DFT results

RbNaPdC2 (P3m1) by DFT-r2SCAN → average electron effective mass 0.37 mₑ
GaAl2N3 (P63mc), -1% biaxial strain in the (0001) plane by DFT-HSE06 → computed direct band gap 4.626 eV [measured: GaAl2N3 (alloy, P63mc): band gap = 4.87 eV (film, optical transmittance and reflectance)]
CaLi2AlS4 (I-42m) by MS2 (remark: doubtful: it includes the strain energy of another functional's geometry) → ΔEf -1.38 eV atom⁻¹
Hf3Te2 (I4/mmm), +1.5% uniaxial strain along [100] by r2SCAN+D3(BJ) → DOS within ~0.2 eV of EF 0.431 states/eV per atom, strain energy 1.568 meV per atom, uniaxial stress σ (positive in tension) 1.433 GPa